DFT results

NiCs₂Br₅ (space group No. 107) was studied in HLE16, where its largest spin moment on one atom equals 0.688 μB.
The (100) surface plane of Ni₂Ge₃O₈ (space group No. 12) (4.7 Å thin film) was studied in HSE06, where its largest spin moment on one atom equals 1.652 μB.
CoUO₄ (space group No. 74) was studied in LDA+U, where its largest spin moment on one atom equals 2.386 μB.
Within GGA-PBEsol, Ga substituting for Pb in tetragonal PbTiO3 (space group P4mm) (25% Ga) (remark: doubtful: two programs disagree under PBEsol) is found to have a largest spin moment on one atom of 0.363 μB.
Within MS1, a 2D sheet of CrInS₃ (space group No. 36) (1 layer thick) is found to have a largest spin moment on one atom of 2.962 μB.
Within r2SCAN+D3(BJ)-ATM, a Lu dopant on a Ca site (Lu(Ca)) in WCaO₄ (space group No. 15) (substituted fraction x = 1/4) (remark: doubtful: differences from other cells or methods may come from unequal k-meshes, smearings or other settings) is found to have a largest spin moment on one atom of 0.388 μB.
Experimentally, URbO3 (Pm-3m) has an ordered moment of 0.2 μB (for U, low-temperature neutron powder diffraction). cubic perovskite URbO₃ was studied in GGA-PBEsol, where its largest spin moment on one atom equals 0.851 μB.
Within GGA-PBEsol, the (010) surface of FeNb2O6 (space group C2/m) (3.7 Å film) is found to have a largest spin moment on one atom of 3.304 μB.
GaCoV₃Se₈ (space group No. 160) was studied in HSE06, where its largest spin moment on one atom equals 1.629 μB.
Within HISS, a H dopant on an O site (H(O)) in scheelite-type MoSrO₄ (space group No. 88) (dopant: H, 12.5%) (remark: doubtful: differences from other cells or methods may come from unequal k-meshes, smearings or other settings) is found to have a largest spin moment on one atom of 0.490 μB.
A slab model of the (0001) surface of NiBa₂F₆ (approximately 9 Å thick, indexed in the ordered unit cell, with Sr on the outermost Ba sites) was studied in r²SCAN, where its largest spin moment on one atom equals 1.727 μB.
A Nb dopant on a vanadium site (Nb(V)) in VSrSi₂O₇ (space group No. 11) (substituted fraction x = 1/4) was studied in MS0, where its largest spin moment on one atom equals 1.043 μB.
Within r²SCAN, a neutral native N interstitial (Nᵢ) in ScYN₂ (space group No. 160) (48-atom simulation cell) (remark: doubtful: the result may have an error that comes from the set-up or the analysis) is found to have a largest spin moment on one atom of 0.164 μB.
The (001) surface of FrVTe2 (space group C2/c) (5.6 Å film) was studied in GGA-PBEsol, where its largest spin moment on one atom equals 1.974 μB.
The (311) surface plane of MoO₂ (space group No. 225) (8.9 Å thin film) was studied in r2SCAN+SOC, where its largest spin moment on one atom equals 1.833 μB and its largest orbital moment on one atom, in size equals 0.074 μB.
The (110) surface plane of MnCuBaSe₃ (space group No. 63) (3.8 Å thin film) was studied in r2SCAN+rVV10, where its largest spin moment on one atom equals 4.103 μB.
Within HSE03, a 2D sheet of Sn₃VSSe₇ (space group No. 8) (layer count 2) is found to have a largest spin moment on one atom of 1.414 μB.
Experiment gives Ir2ErSi2 (I4/mmm) an ordered moment of 8.76 μB (for Er, neutron diffraction and Mössbauer study). Ir₂ErSi₂ (space group No. 139) was studied in r2SCAN+SOC, where its largest spin moment on one atom equals 2.693 μB and its largest orbital moment on one atom, in size equals 1.020 μB.
A slab model of the (100) surface of Nb₂CuO₆ (slab thickness of about 11 Å, surface indexed in the ordered cell) was studied in GGA-PBEsol (remark: not the ground state), where its largest spin moment on one atom equals 0.592 μB.
Within optB88-vdW, the (11-20) surface of TlCdCrCl6 (space group P312) (6.5 Å film) is found to have a largest spin moment on one atom of 2.747 μB.
Within WC, the (010) surface plane of GaNi₂AgF₈ (space group No. 65) (10.1 Å thin film) is found to have a largest spin moment on one atom of 1.685 μB.
The (100) surface plane of Co₂Ge₃O₈ (space group No. 12) (9.5 Å thin film) was studied in r²SCAN, where its largest spin moment on one atom equals 2.595 μB.
NbTaV₂O₈ (space group No. 71) was studied in r²SCAN, where its largest spin moment on one atom equals 1.606 μB.
In experiments on Ta2NiO6 (P42/mnm), the ordered moment is 1.93 μB (tri-rutile, for Ni, 2 K, neutron powder diffraction). trirutile Ta₂NiO₆ was studied in r2SCAN+rVV10, where its largest spin moment on one atom equals 1.686 μB.
Within r²SCAN, FeZnPO₅ (space group No. 2) is found to have a largest spin moment on one atom of 3.944 μB.
Within HISS, the (100) surface plane of GdTe₂ (space group No. 129) (8.8 Å thin film) is found to have a largest spin moment on one atom of 7.079 μB.
A S dopant on an O site (S(O)) (site 1 of 4) in CoP₂O₇ (space group No. 5) (substituted fraction x = 1/21) was studied in r²SCAN, where its largest spin moment on one atom equals 3.235 μB.
Within GGA-PBEsol, a vanadium dopant on a Ca site in scheelite-type MoCaO₄ (space group No. 88) (substituted fraction x = 1/8) (remark: doubtful: two programs disagree under PBEsol) is found to have a largest spin moment on one atom of 1.939 μB.
Within HSEsol, the (112̄0) surface plane of CrCsTe₂ (space group No. 166) (4.1 Å thin film) is found to have a largest spin moment on one atom of 3.546 μB.
Os₂KCsF₁₂ (space group No. 166) was studied in mBJ, where its largest spin moment on one atom equals 2.621 μB.
Within r2SCAN+rVV10, CoSrNa₂O₄ (space group No. 82) is found to have a largest spin moment on one atom of 2.077 μB.
Within r2SCAN+rVV10, Ni2V2O7 (space group C2/m) is found to have a largest spin moment on one atom of 1.655 μB.